DFT results

Within HSE06, the (11-20) surface of Pb2SSe (space group P3m1) (6.3 Å film) is found to have a computed bandgap energy of 0.98 eV. Experiment gives bulk PbS0.5Se0.5 (alloy, Fm-3m) a band gap of 0.33 eV (300 K).